LaScPd6 (P4/mmm) was studied in optB86b-vdW, where its density of states within about 0.4 eV of the Fermi level equals 0.524 states/eV per atom. Measurements on Fe2B (I4/mcm) find an ordered moment of 1.9 μB (tetragonal CuAl2-type, for Fe). tetragonal Fe2B (I4/mcm) was studied in PBEsol+U+SOC, where its density of states within about 0.4 eV of the Fermi level equals 0.327 states/eV per atom, its largest spin moment on one atom equals 2.816 μB and its largest orbital moment on one atom, in size equals 0.268 μB. Within DFT (PBEsol), Ca6Pt2Au (P-31m) is found to have a density of states within about 0.4 eV of the Fermi level of 0.517 states/eV per atom. Within DFT (r2SCAN), Pd substituting for Ag (site 1 of 4) in Ba3Ag8 (Immm) (1 in 24) is found to have a density of states within about 0.4 eV of the Fermi level of 0.374 states/eV per atom. Within DFT (r2SCAN), 4Hc-TaSe2 (P63mc) is found to have a density of states within about 0.4 eV of the Fermi level of 0.637 states/eV per atom. Within mBEEF, a neutral Si-on-Sc antisite in Sc2AlSi2 (P4/mbm) (30-atom cell) is found to have a density of states within about 0.4 eV of the Fermi level of 0.363 states/eV per atom. Within r2SCAN+SOC, La2Ir2O7 (Fd-3m) is found to have a density of states within about 0.4 eV of the Fermi level of 0.381 states/eV per atom. Within HSEsol, a neutral O vacancy in LaY2InO (P4/mmm) (30-atom cell) is found to have a density of states within about 0.4 eV of the Fermi level of 0.559 states/eV per atom. Within HISS, a neutral Sb-on-Si antisite (Sb_Si) in Ni9Si2Sb (P4/mmm) (48-atom supercell) (remark: doubtful: the average over energy may be far from the value at the Fermi level itself, and can even change the other way) is found to have a density of states within about 0.4 eV of the Fermi level of 0.290 states/eV per atom. Y5BSe4 (I4/m) was studied in OFR2, where its density of states within about 0.4 eV of the Fermi level equals 0.339 states/eV per atom. Cd substituting for Mg in MgLa2Ir3Ge4 (P-4m2) (1 in 4) was studied in r2SCAN+SOC, where its density of states within about 0.4 eV of the Fermi level equals 0.541 states/eV per atom. Nb substituting for Hf in ScHf2Co4Si4 (C2/m) (1 in 6) was studied in HISS, where its density of states within about 0.4 eV of the Fermi level equals 0.325 states/eV per atom. Within AM05, a neutral Ti-on-Ga antisite (Ti_Ga) in Ti3GaC (Cmmm) (30-atom supercell) is found to have a density of states within about 0.4 eV of the Fermi level of 0.721 states/eV per atom. Pb substituting for Bi in Pd3AuBi2Sb6 (R-3) (1 in 8) was studied in HISS, where its density of states within about 0.4 eV of the Fermi level equals 0.333 states/eV per atom. Within AM05, a neutral vacant Sn site (Va_Sn) in Sc3Ir2NiSn3 (P31m) (27-atom supercell) is found to have a density of states within about 0.4 eV of the Fermi level of 0.491 states/eV per atom. Br on the Te site (Br_Te) (site 4 of 4) in a sheet of ordered Zr0.5Ti0.5SeTe (1 in every 12 substituted) was studied in DFT (r2SCAN) (remark: doubtful), where its density of states within about 0.4 eV of the Fermi level equals 0.447 states/eV per atom.